Calculated properties

* N2OTi2 (#36): DFT-PBEsol ΔEf -1.9 eV per atom
* AgMgScTl (#216): DFT-PBEsol atomic volume 20 Å^3/atom
* Sr2SbCl (P3m1): PET-OMat-S (machine-learned potential) ΔEf -1.6 eV per atom
* MoN4Zn3 (#6): DFT (r2SCAN) calculated density 5.808 g/cm³, avg. NN distance rNN 1.883 Å
* AsBiGaIn (#156), biaxially strained by +1% in the (11-20) plane: PET-OMat-S (machine-learned potential) strain energy 1.527 meV/atom, average of the two in-plane principal stresses (tension taken as positive) 0.774 GPa
* Sr2HfSnO6 (P4/mmm), at 12 GPa: DFT (LDA) volumetric strain -5.635 %
* KOSeTi (#25): DFT (LDA) ΔEf -1.8 eV per atom
* AlInO6Sc2 (#146), (0001) biaxial strain, ε∥ = +2%, ε⊥ = 0: DFT-PBEsol calculated lowest direct band-gap energy E_dir 3.602 eV
* BaCaO4V (#107), biaxially strained by -1.5% in the (100) plane: DFT-PBE spin polarization near the Fermi level 85.28 %, maximum site-projected spin moment 0.888 Bohr magnetons
* α-AlO4P, under 20 GPa pressure: DFT-PBE lattice constant a 4.426 Å, c 10.51 Å, calculated density 3.407 g/cm³, avg. NN distance rNN 1.571 Å, smallest first-neighbour distance of oxygen 1.538 Å, largest O–ligand distance in the first coordination shell 1.541 Å; vs measured: AlO4P (berlinite, P3121) at ambient pressure: density 2.62 g/cm³ (calculated from X-ray cell); AlO4P (hexagonal, P3121) at ambient pressure: a = 4.94, c = 10.96 Å
* Ta2AgCu3 (P3m1): DFT-PBEsol ΔEf 0.2 eV per atom
* BaO6SrZr2 (#123): GW (G0W0 from PBE) calculated bandgap 4.6 eV
* 2H delafossite AgInO2, (0001) biaxial strain, ε∥ = -3%, ε⊥ = 0: DFT-PBE (remark: doubtful) hole conductivity effective mass (directional harmonic mean) 1.099 m_0
* BrGeN, 2D slab, using the TiNBr cell parameters: hybrid DFT (HSE06) CBM depth below vacuum 5.0 eV
* BiGaGeTe4, 2D slab, using the GeBiSbTe4 cell parameters: DFT-PBEsol DOS near EF (about ±0.2 eV) 0.308 states/eV per atom
* 2H-CSi (#186), biaxially strained by +2% in the (11-20) plane: DFT-PBEsol atomic volume 11 Å^3/atom; vs measured: unstrained CSi (P63mc): volume 10.34 Å³/atom (diffraction)